DFT results

r²SCAN predicts that MgZr2Au2 [P4/mbm] has a hyperbolic spectral bandwidth Δ(ħω) of 0.00 eV and an average interband contribution to Im(ε) in the 800–2500 nm range of 39.
r²SCAN gives RaAg2SiS4 [I222, #23] an electron band mass of 0.29 m_e.
r²SCAN gives TiVSi2As2 [P4mm, #99] an imaginary dielectric function ε_2 (interband only) at 3 eV of 25 and an imaginary dielectric function ε_2 (interband only) at 5 eV of 17.
As measured, Sc3OsC4 (C2/m) has a volume of 11.52 Å³/atom (293 K, diffraction). r²SCAN gives Sc3OsC4 [C2/m] a cell volume per atom of 11.6 A^3/atom.
r2SCAN+U+rVV10 predicts that RbNiCrCl6 [P312, #149] has a cell volume per atom of 26.7 A^3/atom.
r2SCAN+rVV10 gives As8Se3 [R-3m, #166] a bulk modulus of 40 GPa.
r²SCAN predicts that ScNbPd2Sn2 [Pmn21, #31] has an electron band mass of 0.90 m_e.
r²SCAN predicts that Cu2AgAu [Fm-3m] has a minimum Cu–Ag interatomic distance of 2.66 Å and a minimum Cu–Au interatomic distance of 2.66 Å.